| crystal | space group | system | method | remark | result | measured |
|---|---|---|---|---|---|---|
| titanium trisulfide | P2₁/m | [100]–[010] shear strain: +5.4% | HSE06+D3 | - | theoretical direct gap E_g,dir 0.884 eV; ΔE vs. the undeformed cell 6.332 meV atom⁻¹; shearing stress 2.044 GPa | unstrained TiS3 (P21/m): band gap = 1.07 eV (optical absorption) |
| InSbS | C2/m | - | PBEsol+D3(BJ) | - | orientationally averaged effective hole mass (harmonic average) 0.543 m0 | - |
| ordered Hf₀.₇₅Ti₀.₂₅P | P6̄m2 | P6̄m2-ordered, unlike-pair fraction 0% | PBEsol+DMFT | - | maximum long-time d-shell magnetic moment in the paramagnetic phase 0.111 μ_B; maximum short-time (τ = 0) d-shell moment 1.601 μ_B; effective mass enhancement 1.067 | - |
| ordered Zr₀.₇₅Ti₀.₂₅As | P3m1 | under an applied pressure of 2.5 GPa | PBEsol | - | electronic density of states near the Fermi level (within about 0.2 eV) 0.324 states/eV per atom | - |
| Hg3Zn3S4Te2 | P3m1 | - | r2SCAN | - | crystallographic density D_x 6.408 g/cc; average nearest-neighbor distance 2.472 Å; a-axis length 4.122 Å; c 20.81 Å; average distance from the Hg site to its 4 nearest neighbors 2.678 Å | - |
| IrYP | P6̄m2 | - | LDA | doubtful: it includes the strain energy of another functional's geometry | E_f -1.18 eV per atom | - |
| ordered Sn₀.₅Ge₀.₅O₂ | I4̄m2 | - | evGW0@r2SCAN | - | theoretical direct gap E_g,dir 4.591 eV | - |
| B20 CoGe | P213 | -3.6% biaxial strain in the (001) plane | r2SCAN | - | theoretical E_g 0.00 eV | unstrained CoGe (P213): band gap = 0 eV (metallic, no gap) |
| PbLiBr₃ | Pm3̄m | - | PBEsol | - | crystallographic density D_x 3.815 g/cc; average nearest-neighbor distance 3.153 Å; a-axis length 5.824 Å; average distance from the Li site to its 12 nearest neighbors 4.118 Å | - |
| CuRuSc₂ | Fm3̄m | - | HISS | - | compression modulus 126 GPa | - |
| Si2CGe | Pmc21 | -0.5% biaxial strain in the (100) plane | r2SCAN | - | electronic density of states near the Fermi level (within about 0.2 eV) 0.057 states/eV per atom; ΔE vs. the undeformed cell 0.779 meV atom⁻¹; mean in-plane stress σ_∥ (positive = tensile) -1.641 GPa | - |
| Na₃TeF | Pm3̄m | biaxial ε_∥ = +1.5%, (001) plane | HSE06 | - | theoretical direct gap E_g,dir 3.194 eV; orientationally averaged effective hole mass (harmonic average) 0.756 m0; ΔE vs. the undeformed cell 1.818 meV atom⁻¹; mean in-plane stress σ_∥ (positive = tensile) 0.947 GPa | - |
| ordered Mg₀.₂₅Zn₀.₇₅Pt | I4/mmm | - | LDA | - | electronic density of states near the Fermi level (within about 0.2 eV) 0.225 states/eV per atom | - |
| bismuth selenoiodide | P2₁/m | biaxial ε_∥ = -1%, (100) plane | mBEEF | - | m_e* 0.28 m0 | - |
| PbSi₃C₂Ge₂ | P4̄m2 | - | PBEsol | - | atomic volume 16.5 Å3/atom | - |
| C10H10Br2CdN6O2 | P-1 | on the lattice of C10H10Cl2CdN6O2 | r2SCAN+D3(BJ) | doubtful | orientationally averaged effective hole mass (harmonic average) 1.220 m0 | - |
| IrU | P2₁/c | +4.5% strain along the [010] axis, no transverse cell relaxation | optPBE-vdW | - | electronic density of states near the Fermi level (within about 0.4 eV) 2.505 states/eV per atom; spin polarisation of the electronic states near the Fermi level 53.28 %; maximum local spin moment 1.615 μ_B | unstrained IrU (P21/c): ordered moment = 0.6 μB (for U) |
| ordered CdBe₂Se₁.₅Te₁.₅ | P3m1 | - | GAM | - | atomic volume 25.2 Å3/atom | - |
| Au₃Cr | P6₃/mmc | up-up-down-down spin configuration | BLYP | - | net spin moment 0.00 μB per atom | - |
| PdNiZr₂ | Pmc2₁ | - | optB88-vdW | doubtful: it includes the strain energy of another functional's geometry | E_f -0.57 eV per atom | - |
| Ru2AgNiAl4 | P4mm | - | LDA | - | electronic density of states near the Fermi level (within about 0.2 eV) 0.494 states/eV per atom | - |
| InAlB2As4 | I-42m | - | PBEsol | - | c33 173.6 GPa; c44 64.10 GPa; ν_VRH 0.250; empirically estimated Vickers hardness 8.065 GPa; longitudinal wave velocity of the polycrystalline aggregate 5.629 km s⁻¹; polycrystalline shear wave velocity 3.249 km s⁻¹ | - |
| MnPdRhFe | I4̄m2 | - | PBEsol | - | atomic volume 13.2 Å3/atom | - |
| ordered AlAs₀.₈₇₅Sb₀.₁₂₅ | I4̄2m | - | r2SCAN | - | atomic volume 23.6 Å3/atom | - |
| Co₃PtFe₄ | C2/m | - | SevenNet-0 (machine-learned potential) | - | compression modulus 204 GPa | - |
| CoCuF₄ | Immm | - | LDA | - | electronic density of states near the Fermi level (within about 0.4 eV) 0.989 states/eV per atom; spin polarisation of the electronic states near the Fermi level -9.87 %; maximum local spin moment 2.675 μ_B | - |
| YZr₂Se₄ | P2/m | - | r2SCAN | - | E_f -1.70 eV per atom | - |
| PtHfS₄ | P1 | under an applied pressure of 1.5 GPa | r2SCAN0 | - | theoretical direct gap E_g,dir 2.480 eV | - |
| ZnHgCdTe₃ | P3m1 | - | MACE-MPA-0 (machine-learned potential) | - | lowest optical phonon frequency at Γ (imaginary shown as negative) 23.46 1/cm | - |
| ordered HgS₀.₂₅Te₀.₇₅ | P4̄3m | - | LDA | - | atomic volume 31.0 Å3/atom | - |
| Hg₂Mn₂MgTe₅ | Cm | alternating spin-up and spin-down (010) planes | AM05 | - | net spin moment 0.00 μB per atom | - |
| PtTeO | P4/nmm | lattice fixed to that of NiTeO | PBEsol | - | average nearest-neighbor distance 2.171 Å; average distance from the Pt site to its 4 nearest neighbors 2.038 Å | - |